DFT results

GaScSe₂O₆F₂ (space group Pm) by r2SCAN (remark: without LO-TO splitting) => highest optical phonon frequency at Γ 899 1/cm
Au2CdSiSe4 (space group I-42m) by PBEsol (remark: without LO-TO splitting) => highest optical phonon frequency at Γ 376 1/cm
OsLaSi₃ (space group I4mm), biaxial ε_∥ = -2%, (001) plane by HSE06 (remark: without LO-TO splitting) => highest optical phonon frequency at Γ 423 1/cm
Ni₅Os (space group Cmmm) by r2SCAN (remark: without LO-TO splitting) => highest optical phonon frequency at Γ 280 1/cm
MgCd₄S₅ (space group R3m) by PBEsol (remark: without LO-TO splitting) => highest optical phonon frequency at Γ 364 1/cm
Ni₂Ag₂CaSrSi₄ (space group C222) by r2SCAN (remark: without LO-TO splitting) => highest optical phonon frequency at Γ 359 1/cm
AlPd₂Nb (space group P4/mmm), P = 8 GPa by r2SCAN (remark: without LO-TO splitting) => highest optical phonon frequency at Γ 338 1/cm
GaAl4As5 (space group I-4m2) by PBEsol (remark: without LO-TO splitting) => highest optical phonon frequency at Γ 386 1/cm
Al₃NAs₂ (space group P3m1) by PET-OMat-S (machine-learned potential) (remark: without LO-TO splitting) => highest optical phonon frequency at Γ 684 1/cm
L10 VIr (space group P4/mmm) by HSEsol (remark: without LO-TO splitting) => highest optical phonon frequency at Γ 265 1/cm
Tl₂VF₄ (space group I4/mmm), biaxial ε_∥ = +1.6%, (001) plane by PET-OMat-S (machine-learned potential) (remark: without LO-TO splitting) => highest optical phonon frequency at Γ 388 1/cm
ZnCdBe₂Te₄ (space group P3m1) by GAM (remark: without LO-TO splitting) => highest optical phonon frequency at Γ 452 1/cm
Zn₃HgSeTe₃ (space group Pmm2), under +3.38% shear between [100] and [010] by r2SCAN (remark: without LO-TO splitting) => highest optical phonon frequency at Γ 191 1/cm
BCl (space group P4₂/nmc), P = 1 GPa by rVV10 (remark: without LO-TO splitting) => highest optical phonon frequency at Γ 1348 1/cm [experiment: BCl (P42/nmc) at ambient pressure: highest zone-centre phonon 1302 cm⁻¹ (Raman and infrared spectroscopy)]
GaCdSbSe (space group R3m) by r2SCAN (remark: without LO-TO splitting) => highest optical phonon frequency at Γ 222 1/cm
PbGe8Si3 (space group P3m1) by PBEsol (remark: without LO-TO splitting) => highest optical phonon frequency at Γ 378 1/cm